Q: What does MACE-MPA-0+D3(BJ) (machine-learned potential) give for monoclinic Bi₂Sc₂Se₃Te₃ (No. 8) (at 6 GPa)?
A: The volume is 23.7 A^3/atom.

Task: estimate the DFT (PBEsol) result for MnO2 (Pnnm) (+1% uniaxial strain along [001]).
Answer: volume 9.1 A^3/atom
Measurements on unstrained MnO2 (P42/mnm) find a volume of 9.26 Å³/atom (diffraction).

Q: What does DFT (PBE) give for monoclinic Hf₂Zr₅N₇ (No. 12) (+1.2% biaxial strain in the (010) plane)?
A: The volume is 12.3 A^3/atom.

Q: What does DFT (PBE) give for monoclinic Rb₄Pd₃Ni₃S₈ (No. 5) (+1% biaxial strain in the (001) plane)?
A: The volume is 25.1 A^3/atom.